Computed values

Within r2SCAN+rVV10, triclinic C12H22N6O10 (P-1) is found to have an average volume per atom of 8.6 Å³ per atom.

orthorhombic LaGaAl2 (Ama2) was studied in r²SCAN, where its average volume per atom equals 22.1 Å³ per atom.

Within r2SCAN+rVV10, monoclinic Rb3YTh2Te6 (C2/m) is found to have an average volume per atom of 37.3 Å³ per atom.

monoclinic Sc2CoGe2 (C2/m) was studied in r²SCAN, where its average volume per atom equals 17.0 Å³ per atom.

orthorhombic Ca4PtAu3 (Pmm2) was studied in r²SCAN, where its average volume per atom equals 24.6 Å³ per atom.

monoclinic Cu7Au3Al4 (C2/m) was studied in r²SCAN, where its average volume per atom equals 13.8 Å³ per atom.

Within r²SCAN, rhombohedral Pt4Ag (R-3m) is found to have an average volume per atom of 15.6 Å³ per atom.

rhombohedral C12H36GaI3O6S6 (R-3) was studied in r2SCAN+rVV10, where its average volume per atom equals 11.4 Å³ per atom.

Within r2SCAN+rVV10, monoclinic SbP (C2/m) is found to have an average volume per atom of 25.7 Å³ per atom.

Within r²SCAN, Ti4GaAl3 (Pmmm) is found to have an average volume per atom of 15.9 Å³ per atom.

Within r²SCAN, orthorhombic Ti4Ru3Cu (Pmmm) is found to have an average volume per atom of 14.4 Å³ per atom.

defect chalcopyrite CdIn2Se4 was studied in r2SCAN+rVV10, where its average volume per atom equals 28.6 Å³ per atom.

Within r²SCAN, monoclinic CsGa2H3P2O10 (P2_1/c) is found to have an average volume per atom of 12.1 Å³ per atom.

monoclinic C2H6KO6P (P2_1/c) was studied in r2SCAN+rVV10, where its average volume per atom equals 10.2 Å³ per atom.

tetragonal MnRh2Al3 (P4/mmm) was studied in r²SCAN, where its average volume per atom equals 13.4 Å³ per atom.

MnAl6Si4O19 (P21/m) was studied in r2SCAN+U, where its average volume per atom equals 10.1 Å³ per atom.

Within r²SCAN, triclinic Hf2ON2 (P1) is found to have an average volume per atom of 12.7 Å³ per atom.

Within r2SCAN+rVV10, triclinic C13H16ClN5O3PtS (P-1) is found to have an average volume per atom of 10.2 Å³ per atom.

triclinic C15H13ClN2OS (P-1) was studied in r2SCAN+rVV10, where its average volume per atom equals 10.4 Å³ per atom.

Within r²SCAN, rhombohedral Y2AgZn16 (R3m) is found to have an average volume per atom of 15.6 Å³ per atom.

Within r²SCAN, HfZr2Pd4Sb4 (I-42m) is found to have an average volume per atom of 22.8 Å³ per atom.

hexagonal ZrZn2 (P6/mmm) was studied in r²SCAN, where its average volume per atom equals 17.0 Å³ per atom. As measured, ZrZn2 (Fd-3m) has a volume of 16.86 Å³/atom (diffraction).

Within r²SCAN, tetragonal ordered Sr2Mg0.5Zn0.5 (P4/mmm) is found to have an average volume per atom of 40.3 Å³ per atom.

Within r²SCAN, Mg10Ag3Ga3 (P-62m) is found to have an average volume per atom of 19.8 Å³ per atom.

Within r²SCAN, monoclinic LaMg11Al (C2/m) is found to have an average volume per atom of 23.4 Å³ per atom.

Within r2SCAN+rVV10, Na3ScPu2Se6 (C2/m) is found to have an average volume per atom of 25.1 Å³ per atom.

IrSe2Br12 (C2/m) was studied in r2SCAN+rVV10, where its average volume per atom equals 30.2 Å³ per atom.

Within r²SCAN, Zn3Al2Se6 (R3) is found to have an average volume per atom of 23.9 Å³ per atom.

monoclinic CaSbO2I (P2_1/m) was studied in r²SCAN, where its average volume per atom equals 22.2 Å³ per atom.

Within r2SCAN+U, monoclinic FrNp2F8 (C2/m) is found to have an average volume per atom of 17.0 Å³ per atom.

Within r2SCAN+rVV10, TlAgScCl6 (C2) is found to have an average volume per atom of 28.1 Å³ per atom.

monoclinic Cs3La2TbS6 (C2/m) was studied in r2SCAN+rVV10, where its average volume per atom equals 31.1 Å³ per atom.